DFT results

With EAM (force field), we obtain for FeCoNi2 in Pmma (remark: without LO-TO splitting) a top zone-centre optical mode of 311 1/cm.

Calculations on CdSnSTe in R3m with SCAN yield a mean density of states in a window of roughly ±0.2 eV centred on EF of 0.055 states/eV per atom.

With PBE+D3, we obtain for Li₂GaAlO₄ in C2/m (biaxial ε∥ = -1%, (001) plane) a calculated direct band gap of 4.932 eV.

With PBEsol, we obtain for Zn2PCl in P-6m2 a volume of 19.7 Å3/atom.

Calculations on AgCuHgI₄ in P222 with PET-MAD-S 1.6 (machine-learned potential) yield a lowest optical phonon frequency at Γ (imaginary shown as negative) of 23.62 1/cm.

With LDA, we obtain for Ge3SiC2 in P3m1 (remark: doubtful: it includes the strain energy of another functional's geometry) a ΔEf of 0.41 eV atom⁻¹.

Calculations on La₄Ni₁₃C₄ in Cmmm with PBE yield a net magnetization of 0.00 μB per atom.

Calculations on LaIn₃ in Pm3̄m with PBEsol yield a volume of 25.9 Å3/atom.

Calculations on TaCr₅N₆ in P6̄m2 (biaxial ε∥ = +1.5%, (0001) plane) with PBE yield a mean density of states in a window of roughly ±0.4 eV centred on EF of 0.725 states/eV per atom, an E_strain of 8.271 meV atom⁻¹ and a direction-averaged in-plane stress σip (positive for tension) of 9.997 GPa.

With EAM (force field), we obtain for B11 TiCu (biaxial ε∥ = -1%, (100) plane) a volume of 14.8 Å3/atom. In experiments on unstrained TiCu (P4/nmm), the volume is 14.22 Å³/atom (diffraction).

With PBEsol, we obtain for PbCdSeTe in P3m1 a volume of 35.3 Å3/atom.

With r²SCAN+rVV10, we obtain for PbZnSe₂ in R3̄m (remark: doubtful: it includes the strain energy of another functional's geometry) a ΔEf of -0.57 eV atom⁻¹.

Calculations on FeNiB in Fmmm (biaxial ε∥ = -2%, (010) plane) with optB88-vdW yield a net magnetization of 0.56 μB per atom.

Calculations on RbNa7Fe2O6 in C2/m with PBE+U yield a volume of 16.7 Å3/atom.

Calculations on TaWAl₆ in P4/mmm with PBEsol yield a ΔEf of -0.21 eV atom⁻¹.

Calculations on InGaAlP₃ in P3m1 with PBEsol+D3(BJ) yield a reciprocal of the direction-averaged inverse hole effective mass of 0.225 m_e.

With PBE, we obtain for MgSnSiO5 in Amm2 (+2.4% uniaxial strain along [001], other dimensions held) an E_strain of 5.806 meV atom⁻¹ and a uniaxial stress (tension positive) of 6.618 GPa.

Calculations on SiTi in I4̄m2 with PBEsol yield a volume of 15.5 Å3/atom.

Calculations on TiPb₂S₄Se₂ in P3̄m1 with PBE+D3(BJ) yield a ΔEf of -0.46 eV atom⁻¹.

With HSE06@PBE, we obtain for CaCdAsI in Pmm2 a calculated energy gap of 1.72 eV.

With RPBE+U, we obtain for zinc oxide (ZnO) in P4₂/mmc (remark: doubtful) a mean density of states in a window of roughly ±0.2 eV centred on EF of 0.019 states/eV per atom.

Calculations on BaSrMo₂O₆ in P4/mmm ((001) plane strained biaxially by -3.6%, remaining dimensions unchanged) with PBE yield a mean density of states in a window of roughly ±0.2 eV centred on EF of 0.341 states/eV per atom, an E_strain of 54.06 meV atom⁻¹ and a direction-averaged in-plane stress σip (positive for tension) of -19.95 GPa.

With MACE-MPA-0 (machine-learned potential), we obtain for Mg₂HgS₂Se in P3m1 a K0 of 49 GPa.

Calculations on PbSi3CGe3 in Pmm2 (+1% biaxial strain in the (100) plane) with PET-OMAD-S (machine-learned potential) yield a volume of 19.6 Å3/atom.